Calculated properties

Crystal & Symmetry & System & experiment & Functional & Remark & Result \\
\hline
body-centered cubic Mo & - & - & - & DFT-LDA & - & density of states within about 0.2 eV of the Fermi level 0.625 states/eV per atom; mean Fermi velocity 8.023 10⁵ m/s \\
InBNSb & R3m & -1.5% uniaxial strain along [11-20] & - & SevenNet-l3i5 (machine-learned potential) & - & energy relative to the unstrained cell 0.584 meV/atom; uniaxial stress, positive in tension -0.687 GPa \\
CaZnO2 & R-3m & - & - & MACE-MPA-0 (machine-learned potential) & - & elastic constant C44 47.45 GPa; Poisson's ratio (Hill average) 0.362; longitudinal speed of sound in a polycrystal 6.328 km/s; transverse speed of sound in a polycrystal 2.945 km/s; elastic Debye temperature 430.4 K \\
C₃Ta₂V & P3̄m1 & uniaxial strain ε = -2.4% along [0001] & - & WC & - & density of states within about 0.2 eV of the Fermi level 0.412 states/eV per atom \\
O₄RuTi & P2₁/c & external pressure of 5 GPa & - & DFT (PBE) & - & density of states within about 0.4 eV of the Fermi level 0.629 states/eV per atom; spin polarisation near the Fermi level -14.88 %; largest spin moment on one atom 0.309 μB \\
CoCr₂O₄ & F4̄3m & - & CoCr2O4 (normal cubic spinel, Fd-3m): saturation moment per atom 0.01143 μB (single crystal, magnetometry) & r2SCAN meta-GGA & - & magnetic moment 0.86 μB per atom \\
Cd6Se5Te & R3 & +1% uniaxial strain along [0001] & - & bond-order (force field) & - & volume 28.6 Å³ per atom \\
Si₇Sn & P4̄3m & - & - & MACE-MPA-0 (machine-learned potential) & - & volume 22.2 Å³ per atom \\
N₃Sc₂Y & I4/mmm & +0.8% (001) biaxial strain & - & r2SCAN meta-GGA & - & lattice constant a 3.327 Å; lattice constant c 13.85 Å; density 4.783 g/cm³; mean distance to the nearest neighbour 2.230 Å; shortest distance from Y to its first shell of neighbours 2.353 Å; longest distance from Y to its first shell of neighbours 2.389 Å \\
GaInNSb & P3m1 & +1% (0001) biaxial strain & - & MACE-MPA-0 (machine-learned potential) & - & volume 22.7 Å³ per atom \\
PtTe₂ & - & 2D sheet & - & r2SCAN meta-GGA & - & calculated smallest direct gap 1.293 eV \\
Ge₂Si₂VW & Amm2 & - & - & r2SCAN meta-GGA & - & formation energy -0.14 eV per atom \\
CO₂Pb₂ & I4̄m2 & - & - & PBE+D3(BJ) & doubtful & lattice constant c 12.15 Å \\
Br₃Cl₃CsPtTl & R3m & - & - & DFT-LDA & - & volume 27.0 Å³ per atom \\
ReS₈V₃ & P6̄m2 & external pressure of 0.5 GPa & - & PBE+D3(BJ) & - & lattice constant a 3.138 Å; lattice constant c 22.89 Å; density 5.066 g/cm³; mean distance to the nearest neighbour 2.351 Å; mean distance from the V site to its 6 nearest neighbours 2.340 Å \\
O₃PbSe & - & 2D sheet, in-plane ε_xx = ε_yy = -1.5% & - & DFT (PBEsol) & - & calculated band gap 3.80 eV \\